K<sub>2</sub>CaBr<sub>4</sub> (I4/mmm) by DD-PBE0 → calculated minimum vertical band gap 6.886 eV
MnPd2 (Cmcm), on the lattice of MnFe2 by r2SCAN → calculated band gap E<sub>g</sub> 0.00 eV
YPdAl<sub>5</sub> (P4/mmm), +1% strain applied along the [100] axis by LDA (VWN) → near-Fermi-level density of states (DOS, window half-width ≈ 0.2 eV) 0.320 states/eV per atom
SiGe (P6<sub>3</sub>mc) by PET-OMat-S (machine-learned potential) → compression modulus 73 GPa
Sr2Sc2O5 (P4/mmm), -2% uniaxial strain along [100] by PBEsol → CBM effective mass 0.74 m₀
Ca<sub>2</sub>ZnSeO<sub>6</sub> (R-3) by PBEsol → compression modulus 146 GPa
Co<sub>4</sub>Cu<sub>3</sub> (I4/mmm) by PBEsol → cell volume per atom 10.8 Å³ per atom
PtNi<sub>3</sub>Al<sub>4</sub> (Im-3m) by LAK (remark: doubtful: it includes the strain energy of another functional's geometry) → formation energy -0.69 eV atom⁻¹
Rb<sub>2</sub>Li<sub>4</sub>UO<sub>6</sub> (P-3m1) by GAM → formation energy -1.87 eV atom⁻¹
InGa6As7 (R3m) by MACE-MPA-0 (machine-learned potential) → stiffness matrix element C44 24.65 GPa, ν<sub>VRH</sub> 0.293, Vickers hardness H<sub>V</sub> from an empirical formula 4.295 GPa, aggregate compressional wave velocity V<sub>P</sub> 4.358 km/s, transverse wave speed c<sub>T</sub> in a polycrystalline solid 2.357 km/s, elastic Debye temperature θ<sub>D</sub> 269.6 K
TiC (P63/mmc), at 6 GPa by r2SCAN → cell volume per atom 10.5 Å³ per atom; vs experiment: TiC (Fm-3m) at ambient pressure: volume 10.13 Å³/atom (diffraction)
P4SeO7 (P-1), at 4 GPa by r²SCAN+D3(BJ) (remark: doubtful) → m<sub>h</sub>* (harmonic average over directions) 2.830 m₀
BaSrCd<sub>2</sub> (R3m) by MACE-MPA-0 (machine-learned potential) (remark: without LO-TO splitting) → highest optical phonon frequency at Γ 114 cm^-1
C<sub>18</sub>H<sub>10</sub>Cl<sub>2</sub>O<sub>2</sub>Se<sub>2</sub> (P-1) by HSE06+D3 (remark: doubtful) → m<sub>h</sub>* (harmonic average over directions) 5.643 m₀
Nb2WVO8 (Cmmm) by PBEsol (remark: not the ground state; doubtful) → G<sub>VRH</sub> 102.4 GPa, isotropic Young's modulus in the Voigt–Reuss–Hill (VRH) scheme 269.6 GPa, ν<sub>VRH</sub> 0.317, aggregate compressional wave velocity V<sub>P</sub> 7.463 km/s, transverse wave speed c<sub>T</sub> in a polycrystalline solid 3.866 km/s, elastic Debye temperature θ<sub>D</sub> 577.8 K
CaLa2IrO6 (R-3) by PBEsol → near-Fermi-level density of states (DOS, window half-width ≈ 0.2 eV) 0.502 states/eV per atom, spin polarization near the Fermi level -84.81 %, G<sub>VRH</sub> 43.55 GPa, isotropic Young's modulus in the Voigt–Reuss–Hill (VRH) scheme 116.8 GPa, stiffness matrix element C11 216.8 GPa, stiffness matrix element C12 110.4 GPa
Sr<sub>2</sub>AgSn (P2<sub>1</sub>/m) by PBEsol → near-Fermi-level density of states (DOS, window half-width ≈ 0.2 eV) 0.625 states/eV per atom, G<sub>VRH</sub> 16.68 GPa, isotropic Young's modulus in the Voigt–Reuss–Hill (VRH) scheme 42.67 GPa, ν<sub>VRH</sub> 0.279, aggregate compressional wave velocity V<sub>P</sub> 3.242 km/s, transverse wave speed c<sub>T</sub> in a polycrystalline solid 1.795 km/s
ZnHgTe<sub>2</sub> (P2<sub>1</sub>/m) by HSE06 → calculated band gap E<sub>g</sub> 0.92 eV
C<sub>2</sub>N<sub>2</sub>Se<sub>3</sub> (Pnma) by HSE06+D3(BJ) → CBM effective mass 0.70 m₀
Hf4Fe3Pt (Pmmm), no spin by PBEsol → near-Fermi-level density of states (DOS, window half-width ≈ 0.4 eV) 0.878 states/eV per atom, total energy with respect to the ferromagnetically initialised solution 33.69 meV per Fe atom
Pb<sub>3</sub>SnTe<sub>4</sub> (C2/m) by CHGNet 0.3.0 (machine-learned potential) → cell volume per atom 34.8 Å³ per atom
MgPd5Sn (P4/mmm) by PET-OMat-S (machine-learned potential) (remark: without LO-TO splitting) → highest optical phonon frequency at Γ 242 cm^-1
Pb<sub>5</sub>Si<sub>4</sub>C (Imm2), lattice fixed to that of Sn<sub>5</sub>Si<sub>4</sub>C by HSE06 → near-Fermi-level density of states (DOS, window half-width ≈ 0.2 eV) 0.241 states/eV per atom
BaAg<sub>2</sub>HfTeS<sub>2</sub>Se (P1) by r2SCAN → calculated band gap E<sub>g</sub> 1.88 eV
Ta<sub>4</sub>ZnTlC<sub>2</sub> (P-6m2) by PBEsol → near-Fermi-level density of states (DOS, window half-width ≈ 0.2 eV) 0.361 states/eV per atom
SrTa<sub>2</sub>P<sub>2</sub>O<sub>11</sub> (Cm) by HSE06 → mean distance d<sub>avg</sub> of the 4 nearest atoms from the P site 1.534 Å
CdZrO<sub>3</sub> (Pnma) by HSE06 → calculated minimum vertical band gap 4.230 eV
Cs<sub>2</sub>UO<sub>2</sub>Br<sub>4</sub> (C2/m) by r2SCAN (remark: without LO-TO splitting) → highest optical phonon frequency at Γ 916 cm^-1
V<sub>2</sub>Fe<sub>2</sub>PtNi<sub>3</sub> (I4mm), lattice fixed to that of Mn<sub>2</sub>Fe<sub>2</sub>PtNi<sub>3</sub> by PBEsol → transverse wave speed c<sub>T</sub> in a polycrystalline solid 3.299 km/s, elastic Debye temperature θ<sub>D</sub> 488.4 K
Ba<sub>3</sub>TiO<sub>5</sub> (P-43m) by PBEsol (remark: without LO-TO splitting) → highest optical phonon frequency at Γ 751 cm^-1
Mn6FeInO2 (Fm-3m), -3.6% biaxial strain in the (001) plane by SCAN → net magnetization 2.40 Bohr magnetons per atom
Ni<sub>2</sub>CuSn (Fm-3m) by SG4 → cell volume per atom 12.8 Å³ per atom; vs experiment: volume 13.05 Å³/atom (diffraction)